DFT results

formula  space group  system  theory  remark  result  measured
trigonal AlSiP  P3m1  -  HSE12  -  computed band gap 1.87 eV  -
tetragonal TaFe₂Ni₂Zn  P4̄m2  2 + 2 superlattice  DFT (PBEsol)  -  E_form -0.17 eV per atom  -
monoclinic FeRuN₄  P2/m  1 + 1 superlattice  hybrid DFT (HSE06)  -  E_form 0.47 eV per atom  -
orthorhombic MnV₂Mo  Immm  -  DFT (PBEsol)  -  volume per atom 12.8 Å^3/atom  -
monoclinic Pb₃SnSe₂Te₂  Cm  -  DFT (LDA)  doubtful: it includes the strain energy of another functional's geometry  E_form -0.42 eV per atom  -
rhombohedral AgInSTe  R3m  -  DFT (LDA)  -  electronic DOS in a window of about ±0.4 eV centered on the Fermi energy 0.347 states/eV per atom  -
tetragonal Be₈CoIrAl₂  P4̄m2  2 + 2 superlattice  mBJ  -  median optical transition energy 2.756 eV  -
CoNiPt2  Pmmm  1 + 1 superlattice  DFT (PBEsol)  -  incompressibility 253 GPa  -
rhombohedral CdZn₅Se₆  R3  -  DFT (r2SCAN)  -  conduction-band effective mass 0.12 m0  -
cubic MnRhCoAl  F4̄3m  -  SevenNet-l3i5 (machine-learned potential)  -  νH 0.379; longitudinal wave speed cL in a polycrystal 5.405 km/s; aggregate shear-wave velocity VS 2.389 km/s; Debye temperature from elastic wave velocities 342.1 K  -
trigonal Zr₂Sn₂S₅Se₂Te  P3m1  2 + 2 superlattice  r²SCAN+D3(BJ)  -  E_form -1.06 eV per atom  -
CsRhS2  R-3m  -  hybrid DFT (HSE06)  -  conduction-band effective mass 0.39 m0  -
tetragonal Ti₂ZnCdMg₄  P4/mmm  1 + 1 superlattice  DFT (PBEsol)  not the ground state; doubtful  mass density 4.163 g/cm^3; mean NN distance 2.925 angstrom; unit cell dimension a 4.137 angstrom; c-axis lattice parameter 8.641 angstrom; average bond length from Zn to its 12 closest atoms 2.942 angstrom; average bond length from Cd to its 12 closest atoms 2.996 angstrom  -
rhombohedral Ag₂AlGaO₄  R3̄m  1 + 1 superlattice  vdW-DF2  -  computed band gap 1.20 eV  -
monoclinic Pt₂Ge₂TeSe  P2₁  4 + 4 superlattice  hybrid DFT (HSE06)  -  average bond length from Te to its 4 closest atoms 2.635 angstrom; average bond length from Se to its 4 closest atoms 2.568 angstrom  -
orthorhombic WPtRhCo  Pma2  2 + 2 superlattice  SevenNet-0 (machine-learned potential)  -  E_form -0.25 eV per atom  -
NaAgCdSeS  P3m1  3 + 3 superlattice  r²SCAN-L  -  volume per atom 23.0 Å^3/atom  -
orthorhombic AgInTe₂  Pmn2₁  -  DFT (r2SCAN)  -  volume per atom 34.4 Å^3/atom  AgInTe2 (I-42d): volume = 33.02 Å³/atom (diffraction)
trigonal Au₂In₂Bi  P3m1  -  DFT (PBEsol)  -  electronic DOS in a window of about ±0.4 eV centered on the Fermi energy 0.422 states/eV per atom  -
tetragonal InGa₃N₂As₂  P4̄m2  -  PET-OMat-S (machine-learned potential)  -  incompressibility 88 GPa  -
triclinic ordered SnSe₀.₅S₀.₅  P1̄  4 + 4 superlattice  evGW0@r²SCAN  -  computed band gap 0.65 eV  -
hexagonal ordered Mo₀.₅W₀.₅N₂  P6̄m2  1 + 1 superlattice  DSH  -  computed band gap 1.29 eV  -
InAl2GaAsPSb2  P1  1 + 1 superlattice  DFT (r2SCAN)  -  E_form -0.37 eV per atom  -
orthorhombic ZrV₂C  Cmcm  -  DFT (PBEsol)  -  volume per atom 12.5 Å^3/atom  -
ZrVCN  Pmma  -  DFT (PBEsol)  -  E_form -0.96 eV per atom  -
tetragonal Ba₄CuAuAs₂  P4/nmm  2 + 2 superlattice  hybrid DFT (HSE06)  -  computed band gap 0.72 eV  -
orthorhombic Nb₂B₃  Cmcm  -  DFT (LDA)  -  electronic DOS in a window of about ±0.4 eV centered on the Fermi energy 0.289 states/eV per atom  -
orthorhombic Pd₅Sn  Cmmm  -  LAK  -  E_form -0.31 eV per atom  -
tetragonal Cr₄Ga  I4/m  -  r²SCAN-L  -  reflectivity at 589 nm 63.54 %; refractive index at 589 nm 4.820; optical extinction coefficient at a wavelength of 589 nm 4.360; refractive index at 193 nm 1.538; optical extinction coefficient at a wavelength of 193 nm 2.316  -
orthorhombic Cu₄NiAg  Amm2  -  PET-OMat-S (machine-learned potential)  -  volume per atom 12.6 Å^3/atom  -
rhombohedral Ir₃Rh₃Sn₂  R3̄m  1 + 1 superlattice  OFR2  -  electronic DOS in a window of about ±0.4 eV centered on the Fermi energy 1.055 states/eV per atom  -
monoclinic TaTiNbMo₃  P2/m  1 + 1 superlattice  DFT (r2SCAN)  -  E_form -0.08 eV per atom  -